Simulation summary

We ran WC on the Bi_Pb defect (site 3 of 3) in Pb5CdS6 [C2/m] (substituted fraction x = 1/15) and found that its calculated widest gap near the Fermi level is 0.727 eV and its calculated gap between filled and empty levels is 0.000 eV.

We ran DFT (PBEsol) on the Au_Ag defect (3-fold site) in Ag3SiF7 [Cm] (substituted fraction x = 1/9) and found that its calculated widest gap near the Fermi level is 1.226 eV and its calculated gap between filled and empty levels is 1.226 eV.

When the Sc_Fe[0] defect in ScBiFe2O6 [Amm2] (30 atoms/cell) is calculated with DSH (remark: not the ground state), the calculated widest gap near the Fermi level is 4.396 eV, the calculated gap between filled and empty levels is 4.396 eV, the net spin moment of the cell is 25 μB and the largest spin moment on one atom is 4.208 μB.

We ran N12-SX on BeAs2 [P21/c] and found that its calculated widest gap near the Fermi level is 1.480 eV and its calculated gap between filled and empty levels is 1.480 eV.

When the Vac_Si[0] defect (site 2 of 3) in Mg3GeSi4N8 [C2] (32 atoms/cell) is calculated with DFT (PBEsol) (remark: doubtful), the calculated widest gap near the Fermi level is 0.314 eV.

We ran SCAN on the Nb_i[0] defect in TaNbO5 [P2/m] (28 atoms/cell) (remark: doubtful: the moment doesn't fit the electron count, so bands are partly filled on this k-mesh) and found that its calculated widest gap near the Fermi level is 0.959 eV and its calculated gap between filled and empty levels is 0.000 eV.

We ran DSH on the Ga_Al[0] defect in ordered In0.25Ga0.5Al0.25As [I-4] (32 atoms/cell) and found that its calculated widest gap near the Fermi level is 1.535 eV and its calculated gap between filled and empty levels is 1.535 eV.

When As substituting for S (site 2 of 2) in Ag2B2S3Se [C2] (1 in 12) is calculated with HSE06 hybrid DFT, the calculated widest gap near the Fermi level is 1.312 eV, the calculated gap between filled and empty levels is 0.773 eV, the net spin moment of the cell is 1 μB and the largest spin moment on one atom is 0.308 μB.

We ran M05 on the Zn_Ga defect (site 1 of 2) in Sc3GaO6 [R-3] (substituted fraction x = 1/4) and found that its calculated widest gap near the Fermi level is 5.233 eV, its net spin moment of the cell is 1 μB and its largest spin moment on one atom is 0.153 μB.

When MgCd5S2Te4 [P1] is calculated with GAM, the calculated widest gap near the Fermi level is 0.578 eV and the calculated gap between filled and empty levels is 0.578 eV.

When the P_Ga[0] defect (site 7 of 7) in Ga7P2As4Sb [Cm] (42 atoms/cell) is calculated with HSE06 hybrid DFT, the calculated widest gap near the Fermi level is 0.402 eV and the calculated gap between filled and empty levels is 0.402 eV.

We ran DFT (PBEsol) on the S_O defect in barium molybdate(VI) (BaMoO4) [I41/amd] (substituted fraction x = 1/32) and found that its calculated widest gap near the Fermi level is 3.073 eV and its calculated gap between filled and empty levels is 3.073 eV. Experiment gives BaMoO4 (I41/a) an optical gap of 4.43 eV (at an unstated temperature, by optical absorption, on a single crystal).

We ran N12-SX on the As_N defect (site 3 of 3) in Ga4Al2N5P [R3] (substituted fraction x = 1/10) and found that its calculated widest gap near the Fermi level is 1.793 eV and its calculated gap between filled and empty levels is 1.793 eV.

We ran GW (G₀W₀@PBEsol) on X2-scandium monosilicate [C2/c] and found that its calculated widest gap near the Fermi level is 7.065 eV and its calculated gap between filled and empty levels is 7.065 eV.

We ran HSE06 hybrid DFT on the Ir_Pb defect in tetragonal plumbous oxide (substituted fraction x = 1/16) and found that its calculated widest gap near the Fermi level is 1.264 eV, its calculated gap between filled and empty levels is 1.264 eV and its net spin moment of the cell is 1 μB. As measured, undoped PbO (tetragonal alpha-PbO, P4/nmm) has a band gap of 1.9 eV (optical measurement).

When the Vac_Mn[0] defect in Cs2NaMnH6 [P-3m1] (60 atoms/cell) is calculated with HSE06 hybrid DFT, the calculated widest gap near the Fermi level is 1.673 eV, the net spin moment of the cell is 13 μB and the largest spin moment on one atom is 2.417 μB.

When the Ge_P defect (site 1 of 2) in MgSb2P2O10 [P1] (substituted fraction x = 1/6) is calculated with N12-SX, the calculated widest gap near the Fermi level is 1.605 eV, the calculated gap between filled and empty levels is 1.152 eV, the net spin moment of the cell is 1 μB and the largest spin moment on one atom is 0.418 μB.

When the Sr_Sc defect (site 1 of 3) in ordered Sc0.375Ga0.125Al0.5N [Cm] (substituted fraction x = 1/6) is calculated with HSE06 hybrid DFT, the calculated widest gap near the Fermi level is 1.785 eV, the calculated gap between filled and empty levels is 1.785 eV, the net spin moment of the cell is 1 μB and the largest spin moment on one atom is 0.457 μB.

We ran mBEEF on the Ru_Zn defect in ilmenite-type zinc metatitanate (substituted fraction x = 1/8) (remark: doubtful) and found that its calculated widest gap near the Fermi level is 1.755 eV. Measurements on undoped ZnTiO3 (R-3) find a band gap of 3.06 eV.

We ran DD-RSH-CAM+SOC on the Vac_O[0] defect (site 2 of 6) in BaLaZnNbO6 [P1] (40 atoms/cell) and found that its calculated widest gap near the Fermi level is 3.233 eV and its calculated gap between filled and empty levels is 3.233 eV.

When the Ga_Sn defect (site 1 of 2) in Sn2GeSi11 [Cm] (substituted fraction x = 1/6) is calculated with HSE06 hybrid DFT, the calculated widest gap near the Fermi level is 0.399 eV and the calculated gap between filled and empty levels is 0.000 eV.

We ran HSE06 hybrid DFT on the Vac_Al[0] defect (site 3 of 3) in Ga2Al5P7 [Imm2] (28 atoms/cell) (remark: doubtful: the moment doesn't fit the electron count, so bands are partly filled on this k-mesh) and found that its calculated widest gap near the Fermi level is 1.095 eV, its calculated gap between filled and empty levels is 0.000 eV, its net spin moment of the cell is 1.5 μB and its largest spin moment on one atom is 0.317 μB.

When stannic sulfide (SnS2) [R-3m] is calculated with rVV10, the calculated widest gap near the Fermi level is 0.976 eV and the calculated gap between filled and empty levels is 0.976 eV. Experiment gives SnS2 (P-3m1) a band gap of 2.21 eV (single crystal, grown by chemical vapor transport).

We ran TASK on the Si_B defect in magnesium boronitride (Mg3BN3) [P4/mmm] (substituted fraction x = 1/8) and found that its calculated widest gap near the Fermi level is 1.364 eV and its calculated gap between filled and empty levels is 0.000 eV.